First-principles data

Within DFT (PBE), tantalum on the molybdenum site in MoReO$_{6}$ (P4mm) (1 of 4 replaced) (remark: doubtful) is found to have a substitutional energy of -2.45 eV.
Within DFT (PBE), Nb$_{2}$SbO$_{7}$F (Amm2) (remark: doubtful: the cell and its end members may not have kept one structure) is found to have an excess enthalpy over a mechanical mixture of Cmmm Sb$_{3}$O$_{7}$F and Cmmm Nb$_{3}$O$_{7}$F of 24.16 meV atom⁻¹.
Within DFT (LDA), Ta2VN3 (P3) is found to have a D(E) averaged from about 0.4 eV below to about 0.4 eV above E$_{F}$ of 0.198 states/eV per atom.
Within DFT (PBEsol), an atomically thin sheet of ordered SnS$_{0.5}$SeTe$_{0.5}$ (Pm) (2 monolayers) (remark: doubtful) is found to have an E$_{vac}$ − E$_{F}$ of 5.50 eV.
Within SevenNet-l3i5 (machine-learned potential), Ba$_{4}$F$_{4}$ICl$_{3}$ (I4mm) is found to have a ΔE$_{f}$ of -3.21 eV per atom.
MoSSe (P-6m2) was studied in PBE+D3(BJ), where its a equals 3.209 Å and its unit cell dimension c equals 12.38 Å.
A neutral tungsten vacancy in tungstia (WO$_{3}$) (P4/mmm) (32-atom supercell at -1% (001) epitaxial strain) was studied in DFT (PBE) (remark: doubtful: the moment doesn't fit the electron count, so bands are partly filled on this k-mesh), where its computed gap between the highest occupied and lowest unoccupied levels equals 0.000 eV.
rock-salt germanium(II) telluride(100) (6.0 Å thick) was studied in DFT (r2SCAN), where its valence band maximum below the vacuum level equals 4.01 eV.
Within DFT (PBE), a neutral nitrogen vacancy in Zr$_{2}$HfCN$_{2}$ (Immm) (pure-element reservoirs, 30-atom supercell) is found to have a defect formation enthalpy ΔH$_{f}$ of 3.20 eV.
When bulk SnIn (phase not stated) is measured, the band gap is 0 eV (a metal, no gap). Within DFT (PBE), SnIn(10$\bar{1}$0) (P6$_{3}$/mmc) (8.0 Å thick) is found to have a computed E$_{gap}$ of 0.00 eV.
A (100) slab of iron dichloride (FeCl$_{2}$) (P4$_{2}$/mnm) (14.9 Å thick) was studied in PW91 (remark: not the ground state), where its D(E) averaged from about 0.2 eV below to about 0.2 eV above E$_{F}$ equals 1.062 states/eV per atom, its spin polarization near the Fermi level equals -100 % and its largest local spin magnetic moment μ$_{spin}$ equals 3.521 Bohr magnetons.
The (100) surface of BaLaGaO4 (I4mm) (6.0 Å film) was studied in DFT (PBE), where its surface formation energy equals 0.91 J m-2.
Tin on the antimony site in breithauptite (nickel monoantimonide) (P6$_{3}$/mmc) (1 of 16 replaced) was studied in vdW-DF-cx (remark: doubtful: it includes the strain energy of another functional's geometry), where its substitutional energy equals -0.18 eV.
Within DFT (PBEsol), Sb substituting for Ge in B20 RhGe (P213) (1 in 16) is found to have a substitutional energy of 0.84 eV.
MnV(110) (Pm$\bar{3}$m) (8.1 Å thick) was studied in DFT (LDA) (remark: doubtful), where its D(E) averaged from about 0.2 eV below to about 0.2 eV above E$_{F}$ equals 1.047 states/eV per atom.
Within DFT (r2SCAN), ordered SnS$_{1.5}$Te$_{0.25}$Se$_{0.25}$ (Pm) (remark: doubtful: it includes the strain energy of another functional's geometry) is found to have a ΔE$_{f}$ of -0.42 eV per atom.
TiAlO₃ (R3c) was studied in BLYP (remark: doubtful: it includes the strain energy of another functional's geometry), where its excess enthalpy over a mechanical mixture of R$\bar{3}$c Al$_{2}$O$_{3}$ and R$\bar{3}$c Ti$_{2}$O$_{3}$ equals 114.4 meV atom⁻¹.
Within DFT (PBEsol), Mo$_{2}$W(010) (Cmmm) (6.7 Å thick) is found to have an E$_{vac}$ − E$_{F}$ of 4.90 eV.
Within LAK, a neutral Li-on-Si antisite in Li2SiO3 (Cmc21) (48-atom cell, from the pure elements) (remark: doubtful: it includes the strain energy of another functional's geometry) is found to have a defect formation enthalpy ΔH$_{f}$ of 10.05 eV.
Niobium on the molybdenum site in 2H-molybdenum(IV) selenide (25% Nb doping, +3% biaxial strain in the (0001) plane) was studied in DFT (r2SCAN) (remark: doubtful: the moment doesn't fit the electron count, so bands are partly filled on this k-mesh), where its computed gap between the highest occupied and lowest unoccupied levels equals 0.000 eV.
Measurements on bulk BaSiN2 (Cmce) find an optical gap of 4.1 eV (roughly, at an unstated temperature). BaSiN$_{2}$(001) (Cmce) (11.5 Å thick) was studied in DFT (PBE), where its computed minimum direct band gap equals 1.991 eV.
Within DFT (PBEsol), Ni$_{3}$Co$_{2}$Fe(100) (C2/m) (6.0 Å thick) is found to have a surface formation energy of 2.35 J m-2.
Within DFT (PBE), NiPd(11$\bar{2}$0) (R$\bar{3}$m) (5.3 Å thick) is found to have an E$_{vac}$ − E$_{F}$ of 4.69 eV.
Within SevenNet-0 (machine-learned potential), ZrHfLaNaO$_{6}$ (Cm) is found to have a volume of 13.7 A^3/atom.